Computed values

At the r²SCAN level, Rh3Ni5 (Cmmm) (remark: doubtful) shows an E$_{form}$ of 0.02 eV atom⁻¹.

According to PET-OMAD-S (machine-learned potential), orthorhombic LuHf$_2$In$_5$ (Cmmm) has an E$_{form}$ of -0.20 eV atom⁻¹.

According to DFT-LDA, rhombohedral MgPb$_4$S$_2$Se$_3$ (R3m) (remark: doubtful: it includes the strain energy of another functional's geometry) has an E$_{form}$ of -0.70 eV atom⁻¹.

According to vdW-DF3-opt2, monoclinic Pt$_3$Se$_4$Te$_2$ (Cm) (remark: doubtful: it includes the strain energy of another functional's geometry) has an E$_{form}$ of -0.34 eV atom⁻¹.

At the TM level, orthorhombic Sc$_4$CS$_3$ (Cmmm) (remark: doubtful: it includes the strain energy of another functional's geometry) shows an E$_{form}$ of -1.76 eV atom⁻¹.

At the GGA-PBEsol level, orthorhombic Hf$_2$Nb$_2$CN$_2$ (Imm2) shows an E$_{form}$ of -1.18 eV atom⁻¹.

At the MACE-MPA-0 (machine-learned potential) level, tetragonal Ti$_5$Si$_4$ (P4$_1$2$_1$2) shows an E$_{form}$ of -0.80 eV atom⁻¹. As measured, Ti5Si4 (P41212) has a formation enthalpy of -683 kJ/mol, or -0.786 eV/atom (mass spectrometry).

According to r2SCAN+D3(BJ)+SOC, tetragonal Sc$_4$Zr$_5$ (I4/mmm) (remark: doubtful: it includes the strain energy of another functional's geometry) has an E$_{form}$ of 0.03 eV atom⁻¹.

At the optB86b-vdW level, tetragonal Ca$_2$Pd$_2$Bi (P4/mbm) (remark: doubtful: it includes the strain energy of another functional's geometry) shows an E$_{form}$ of -0.72 eV atom⁻¹.

According to GGA-PBEsol, tetragonal Ta$_2$MnRu (P4/mmm) has an E$_{form}$ of -0.30 eV atom⁻¹.

At the r2SCAN+D3(BJ)-ATM level, monoclinic Ti$_{10}$B$_3$C$_3$Si$_4$ (P2/m) (remark: doubtful: it includes the strain energy of another functional's geometry) shows an E$_{form}$ of -0.75 eV atom⁻¹.

At the PET-OMAD-S (machine-learned potential) level, KAs (P212121) shows an E$_{form}$ of -0.44 eV atom⁻¹. As measured, KAs (P212121) has a formation enthalpy of -102.9 kJ/mol, or -0.5332 eV/atom (298 K).

At the GGA-PBEsol level, tetragonal Ag$_6$SiSO$_8$ (I4$_1$/amd) shows an E$_{form}$ of -0.97 eV atom⁻¹.

At the GGA-PBEsol level, trigonal Pb$_3$P$_2$Se$_6$ (P$\bar{3}$) shows an E$_{form}$ of -0.27 eV atom⁻¹.

At the N12 level, tetragonal RuCo$_2$Ni (P4/mmm) (remark: doubtful: it includes the strain energy of another functional's geometry) shows an E$_{form}$ of 0.16 eV atom⁻¹.

At the PET-OMat-S (machine-learned potential) level, orthorhombic TiMo$_2$Si$_6$ (C222) shows an E$_{form}$ of -0.50 eV atom⁻¹.

At the GGA-PBEsol level, Sc4MgCdS8 (F-43m) shows an E$_{form}$ of -1.72 eV atom⁻¹.

According to HSE, LaNiAl4Ge2 (R-3m) (remark: doubtful: it includes the strain energy of another functional's geometry) has an E$_{form}$ of -0.58 eV atom⁻¹.

At the GGA-PBEsol level, rhombohedral V$_7$Fe$_6$ (R$\bar{3}$m) shows an E$_{form}$ of -0.17 eV atom⁻¹.

According to GGA-PBEsol, tetragonal CrFe$_3$Ir$_4$ (I4/mmm) (remark: doubtful) has an E$_{form}$ of -0.10 eV atom⁻¹.

At the SevenNet-l3i5 (machine-learned potential) level, orthorhombic Ca$_2$CdAs$_2$ (Cmc2$_1$) shows an E$_{form}$ of -0.94 eV atom⁻¹.

At the r²SCAN level, trigonal CsLiZrF$_6$ (P312) shows an E$_{form}$ of -3.69 eV atom⁻¹.

At the N12 level, tetragonal AuAlTe$_2$ (I$\bar{4}$2d) shows an E$_{form}$ of -0.19 eV atom⁻¹.

According to GGA-PBEsol, Ga2GeSe (I-42d) has an E$_{form}$ of -0.27 eV atom⁻¹.